Crystal; Symmetry; Case; Theory; Remark; Result; observed
In2O3; No. 12; under biaxial strain of +1.5% in the (001) plane; DFT-HSE06; -; calculated direct band gap 2.117 eV; unstrained In2O3 (Ia-3): optical gap 3.7 eV (roughly, the onset of strong absorption, above a weak onset, at an unstated temperature)
Pd3Co; P63/mmc; -0.75% biaxial strain in the (0001) plane; MACE-MPA-0 (machine-learned potential); -; "ΔE vs. the undeformed cell 1.540 meV atom⁻¹; average in-plane normal stress (+ tensile, − compressive) -2.298 GPa"; -
LaLuCu2O6; No. 155; at 8 GPa; DFT-r2SCAN; -; "cell parameter a 5.383 Å; c lattice constant 12.65 Å; density 8.427 g/cm3; average nearest-neighbor distance 1.993 Å; shortest Cu–X distance (X in the first shell) 1.909 Å; distance from Cu to its farthest first-shell neighbor 1.935 Å"; -
Sc4ZrFe5; No. 123; -; MACE-MPA-0 (machine-learned potential); -; "G_H 45.71 GPa; polycrystalline Young's modulus (Hill) 121.4 GPa; second-order elastic constant C11 194.7 GPa; second-order elastic constant C12 80.22 GPa; second-order elastic constant C13 78.26 GPa; second-order elastic constant C33 198.2 GPa"; -
C34H22S4; No. 12; at 1.5 GPa; DD-PBE0; doubtful: the k-mesh, or the interpolation on it, may be too coarse; calculated bandgap 1.5 eV; -
C4H6Cl10Ge4; P-1; -0.5% uniaxial strain along [010]; rVV10; -; calculated direct band gap 3.438 eV; -
Ca2TaCo4Si3; No. 115; lattice fixed to that of Ca2TaIr4Si3; SevenNet-0 (machine-learned potential); -; "second-order elastic constant C44 30.92 GPa; Voigt-Reuss-Hill Poisson ratio ν_VRH 0.291; polycrystalline P-wave velocity 4.173 km/s; transverse acoustic velocity v_T in polycrystalline form 2.264 km/s; elastic-constant Debye temperature T_D 288.3 K"; -
Sr5Ga5Sn; No. 187; -; PET-MAD-S 1.6 (machine-learned potential); -; "second-order elastic constant C44 25.42 GPa; Voigt-Reuss-Hill Poisson ratio ν_VRH 0.231; polycrystalline P-wave velocity 3.762 km/s; transverse acoustic velocity v_T in polycrystalline form 2.226 km/s; elastic-constant Debye temperature T_D 242.8 K"; -
MnPd3Ag4; No. 71; ferromagnetic order; DFT-r2SCAN; -; "cell parameter a 3.920 Å; lattice parameter b 4.089 Å; c lattice constant 16.05 Å; density 10.40 g/cm3; average nearest-neighbor distance 2.781 Å"; -
Co2CuAl4; No. 12; -; HSEsol; -; calculated bandgap 0.0 eV; -
CeAs5; No. 11; -; DFT-PBEsol; -; "density of states within about 0.4 eV of the Fermi energy 1.623 states/eV per atom; spin polarisation near the Fermi level 32.11 %; largest local magnetic moment (spin contribution) 0.382 μB"; -
C2ZnN2Se2; No. 14; -; rVV10; -; average electron effective mass 1.12 m0; -